Computed values

tetragonal Mn₂FeGa in P4/mmm by DFT (PBEsol) -> longitudinal speed of sound in a polycrystal 5.916 km/s, transverse speed of sound in a polycrystal 3.089 km/s, elastic Debye temperature 454.7 K
cubic zinc sulfide, +2% uniaxial strain parallel to [001] by r2SCAN+D4 -> calculated band gap 2.69 eV; vs experiment: unstrained ZnS (zinc blende, F-43m): band gap 3.68 eV (direct, bulk)
Ti2ZrAl6 in P6/mmm by MS0 -> density of states within about 0.2 eV of the Fermi level 0.710 states/eV per atom
L10 AuCu in P4/mmm by DFT (r2SCAN) -> lattice constant a 2.808 Å, lattice constant c 3.688 Å, density 14.88 g/cm³, mean distance to the nearest neighbour 2.709 Å, shortest distance from Au to its first shell of neighbours 2.709 Å, longest distance from Au to its first shell of neighbours 2.808 Å; vs experiment: a = 2.8, c = 3.67 Å (X-ray diffraction); AuCu (tetra-auricupride, P4/mmm): density 15.03 g/cm³
tetragonal Mn₂Sn in P4/nmm by PET-OMat-S (machine-learned potential) -> formation energy 0.13 eV per atom
hexagonal Na₃Sr₃AsSb₂ in P6̄2m by hybrid DFT (HSE06) -> calculated smallest direct gap 1.611 eV
monoclinic In₂Al₂N₃Sb in Pm, (100) plane strained biaxially by +3% by r2SCAN-L -> volume 17.4 Å³ per atom
tetragonal MgZrAg in P4/nmm by AM05 -> formation energy -0.15 eV per atom